Calculated properties

compound & space group & case & experimental value & functional & remark & result \\
\hline
cubic silver selenide & No. 225 & biaxially strained by +1.2% in the (001) plane & unstrained Ag2Se (P212121): volume = 19.80 Å³/atom (diffraction) & PBEsol & - & cell volume per atom 21.5 Å³ per atom \\
LiFeF4 & I41/amd & at 7.5 GPa & - & PBE & not the ground state; doubtful & conduction-band effective mass 5.83 m_0 \\
orthorhombic CuVSSe & No. 25 & - & - & RPBE & - & total magnetic moment per atom 0.50 μB/atom \\
tetragonal CaHgBiF & No. 129 & - & - & PET-MAD-S 1.6 (machine-learned potential) & doubtful: it relaxed to a cell whose proportions differ from the given one's by over 8% & ΔE$_f$ -1.62 eV/atom \\